DFT results

According to DFT-r2SCAN, YPb$_2$ in Cmcm has a ρ$_{calc}$ of 9.766 g/cm^3, an average nearest-neighbor distance of 3.190 Å, an a-axis lattice constant of 4.518 Å, a b of 16.88 Å, a c lattice constant of 4.488 Å and a mean first-shell distance ⟨R⟩ for the Pb site of 3.277 Å. As measured, it has a = 4.55, b = 16.46, c = 4.45 Å (diffraction, on the paper's own axes).

According to DFT-PBEsol, Rh$_2$MnSe$_6$ in C2/m has a ρ$_{calc}$ of 7.403 g/cm^3, an average nearest-neighbor distance of 2.421 Å, an a-axis lattice constant of 18.37 Å, a b of 3.637 Å, a c lattice constant of 4.934 Å and a lattice angle β of the conventional cell of 90.54 degrees.

According to DFT-r2SCAN, In5N4As in R3m has a ρ$_{calc}$ of 6.596 g/cm^3, an average nearest-neighbor distance of 2.208 Å, an a-axis lattice constant of 3.653 Å, a c lattice constant of 46.07 Å and a mean distance d$_{avg}$ of the 4 nearest atoms from the As site of 2.560 Å.

At the DFT-PBEsol level, B2 AgSc in Pm-3m (+1% (001) biaxial strain) shows a ρ$_{calc}$ of 6.520 g/cm^3, an average nearest-neighbor distance of 2.935 Å, a minimum first-shell distance around Ag of 2.935 Å, a distance from Ag to its farthest first-shell neighbor of 2.935 Å and a strain component in the direction normal to (001) of -1.433 %.

At the HSE06+D3 level, Hf$_2$Zr$_2$S$_5$Se$_3$ in Pm shows a ρ$_{calc}$ of 5.388 g/cm^3, an average nearest-neighbor distance of 2.570 Å, an a-axis lattice constant of 6.370 Å, a b of 3.680 Å, a c lattice constant of 12.31 Å and a lattice angle β of the conventional cell of 90.62 degrees.

According to DFT-r2SCAN, Mo$_2$Ni$_2$Ge$_3$Si in Pm has a ρ$_{calc}$ of 7.847 g/cm^3, an average nearest-neighbor distance of 2.402 Å, an a-axis lattice constant of 5.505 Å, a b of 3.284 Å, a c lattice constant of 6.499 Å and a lattice angle β of the conventional cell of 90.64 degrees.

According to DFT-r2SCAN, CoTi$_3$Cu$_4$ in P4mm has a ρ$_{calc}$ of 7.241 g/cm^3, an average nearest-neighbor distance of 2.560 Å, an a-axis lattice constant of 3.661 Å, a c lattice constant of 7.814 Å and a mean distance d$_{avg}$ of the 12 nearest atoms from the Ti site of 2.708 Å.

At the DFT-r2SCAN level, NbHfB$_2$ in Amm2 shows a ρ$_{calc}$ of 10.05 g/cm^3, an average nearest-neighbor distance of 2.158 Å, an a-axis lattice constant of 3.169 Å, a b of 3.383 Å, a c lattice constant of 9.029 Å and a mean distance d$_{avg}$ of the 7 nearest atoms from the Hf site of 2.513 Å.

At the DFT-PBEsol level, Pt$_3$Al in Cmmm shows a ρ$_{calc}$ of 17.28 g/cm^3, an average nearest-neighbor distance of 2.720 Å, an a-axis lattice constant of 5.449 Å, a b of 7.375 Å, a c lattice constant of 2.928 Å and a mean distance d$_{avg}$ of the 12 nearest atoms from the Pt site of 2.755 Å. In experiments on Pt3Al (phase not stated), the density is 17.453 g/cm³ (X-ray).

According to DFT-r2SCAN, CuGeNS in R3m has a ρ$_{calc}$ of 3.739 g/cm^3 and an a-axis lattice constant of 3.839 Å.

According to rev-vdW-DF2, ZnIn$_2$GeO$_6$ in P-3m1 has a ρ$_{calc}$ of 6.033 g/cm^3, an average nearest-neighbor distance of 2.050 Å, an a-axis lattice constant of 3.231 Å and a mean distance d$_{avg}$ of the 4 nearest atoms from the In site of 2.049 Å.

According to DFT-r2SCAN, OsNiF6 in R-3 has a ρ$_{calc}$ of 6.163 g/cm^3, an a-axis lattice constant of 4.960 Å and a c lattice constant of 13.77 Å.

According to DFT-PBEsol, Sc$_3$Ir$_2$Zn in P4/mmm has a ρ$_{calc}$ of 9.628 g/cm^3, an average nearest-neighbor distance of 2.774 Å, an a-axis lattice constant of 3.171 Å, a c lattice constant of 10.03 Å and a mean distance d$_{avg}$ of the 8 nearest atoms from the Ir site of 2.768 Å.

According to DFT-PBEsol, YB$_6$ in Pm-3m has a ρ$_{calc}$ of 3.772 g/cm^3, an average nearest-neighbor distance of 1.817 Å, an a-axis lattice constant of 4.076 Å and a mean distance d$_{avg}$ of the 24 nearest atoms from the Y site of 2.994 Å. Measurements on it find a density of 3.695 g/cm³ (X-ray density, nominal MB6, X-ray lattice constants) and a = 4.1 Å (single crystal, X-ray diffraction).

At the DFT-PBEsol level, Mn$_3$Ge in Pm-3m (+1.5% [001] uniaxial strain) shows a ρ$_{calc}$ of 8.482 g/cm^3, an average nearest-neighbor distance of 2.524 Å, a minimum first-shell distance around Mn of 2.524 Å, a distance from Mn to its farthest first-shell neighbor of 2.552 Å and a mean lateral strain ε$_{lat}$ of -0.641 %.

According to DFT-HSE06, AgNaIn$_2$S$_4$ in I-42m has a ρ$_{calc}$ of 3.960 g/cm^3, an average nearest-neighbor distance of 2.522 Å, an a-axis lattice constant of 5.660 Å, a c lattice constant of 12.79 Å and a mean distance d$_{avg}$ of the 4 nearest atoms from the S site of 2.565 Å.

According to DFT-HSE06, Lu$_2$Si$_2$S$_7$ in C2/m has a ρ$_{calc}$ of 4.015 g/cm^3, an average nearest-neighbor distance of 2.211 Å, an a-axis lattice constant of 8.554 Å, a b of 10.73 Å, a c lattice constant of 5.814 Å and a lattice angle β of the conventional cell of 102.2 degrees.

According to DFT-PBEsol, RuCoPtPd in Pmmm has a ρ$_{calc}$ of 14.29 g/cm^3, an average nearest-neighbor distance of 2.648 Å, an a-axis lattice constant of 3.744 Å, a b of 3.747 Å, a c lattice constant of 3.824 Å and a mean distance d$_{avg}$ of the 12 nearest atoms from the Ru site of 2.667 Å.

According to DFT-HSE06, Ca$_3$Mg$_6$BiSb$_2$As$_3$ in P31m has a ρ$_{calc}$ of 4.005 g/cm^3, an average nearest-neighbor distance of 2.807 Å, an a-axis lattice constant of 7.828 Å, a c lattice constant of 7.371 Å and a mean distance d$_{avg}$ of the 7 nearest atoms from the Bi site of 3.027 Å.

According to DFT-PBEsol, Nb$_2$MnRu$_3$ in P4/mmm (remark: not the ground state) has a ρ$_{calc}$ of 10.19 g/cm^3, an average nearest-neighbor distance of 2.662 Å, an a-axis lattice constant of 3.132 Å, a c lattice constant of 9.041 Å and a mean distance d$_{avg}$ of the 14 nearest atoms from the Nb site of 2.872 Å.

According to DFT-r2SCAN, CdAg3 in P63/mmc has a ρ$_{calc}$ of 10.07 g/cm^3, an average nearest-neighbor distance of 2.921 Å, an a-axis lattice constant of 5.879 Å, a c lattice constant of 4.802 Å and a mean distance d$_{avg}$ of the 12 nearest atoms from the Cd site of 2.944 Å.

At the DFT-r2SCAN level, Ti5Ni4Al in P4/mmm shows a ρ$_{calc}$ of 5.965 g/cm^3, an average nearest-neighbor distance of 2.592 Å, an a-axis lattice constant of 2.921 Å, a c lattice constant of 16.35 Å and a mean distance d$_{avg}$ of the 8 nearest atoms from the Ni site of 2.587 Å.

At the DFT-HSE06 level, ZnZrO$_3$ in I4/mcm shows a ρ$_{calc}$ of 5.489 g/cm^3, an average nearest-neighbor distance of 2.099 Å, an a-axis lattice constant of 5.610 Å, a c lattice constant of 7.867 Å and a mean distance d$_{avg}$ of the 8 nearest atoms from the Zn site of 2.568 Å.

At the DFT-HSE06 level, ScGa$_2$BN$_4$ in R3m shows a ρ$_{calc}$ of 4.856 g/cm^3, an average nearest-neighbor distance of 1.819 Å, an a-axis lattice constant of 3.115 Å, a c lattice constant of 30.68 Å and a mean distance d$_{avg}$ of the 4 nearest atoms from the Ga site of 1.924 Å.